Simulation summary

| compound | space group | case | theory | result | observed |
|---|---|---|---|---|---|
| Li2Fe3WO8 | C2 | - | r2SCAN+U | calculated least direct gap 1.18 eV | - |
| rock-salt SrO | - | - | r2SCAN meta-GGA | largest acousto-optic figure of merit for longitudinal sound 0.47 10⁻¹⁵ s³/kg; largest Brillouin figure n⁷p²/ρv 30.0 10⁻⁹ m² s/kg; change of the mean refractive index with pressure 1.29 10⁻³ per GPa; largest stress-optic coefficient 3.74 per TPa | - |
| monoclinic NdGaC | C2/m, No. 12 | - | r2SCAN meta-GGA | bulk modulus 83 GPa | - |
| monoclinic CaMoN3 | C2/m, No. 12 | - | HSE06 hybrid DFT | lattice thermal conductivity in its best direction at 300 K by the Boltzmann equation in HSE06 9.60 W/(m K) | - |
| CuPt-ordered InSb0.5As0.5 | - | - | r2SCAN meta-GGA | energy of formation -0.29 eV/atom | - |
| monoclinic Sc3Hf2N4 | C2/m, No. 12 | - | r2SCAN meta-GGA | density 7.89 g/cm³; energy above competing phases 76 meV/atom; cohesive energy 6.75 eV/atom; states at Fermi level 0.31 per eV per atom | - |
| monoclinic NbO2F | Cc, No. 9 | - | r2SCAN meta-GGA | calculated least direct gap 2.78 eV | NbO2F (alloy, Pm-3m): band gap = 3.1 eV (diffuse reflectance) |
| rhombohedral Tl3AsS3(21-31) surface | R3m, No. 160 | - | r2SCAN+rVV10 | surface energy 0.37 J/m2 | - |
| hexagonal La3AgSnSe7 | P63, No. 173 | - | r2SCAN+rVV10 | shear modulus 28 GPa; Young's modulus 71 GPa | - |
| LiGdTe2 | R-3m | (0001) surface | r2SCAN meta-GGA | surface energy 0.22 J/m2 | - |
| orthorhombic Y3Ni2Ge3 | Cmcm, No. 63 | - | r2SCAN meta-GGA | shear modulus 67 GPa; Young's modulus 164 GPa | - |
| tetragonal KAg4In8 | I4/mmm, No. 139 | - | r2SCAN meta-GGA | energy of formation -0.10 eV/atom | - |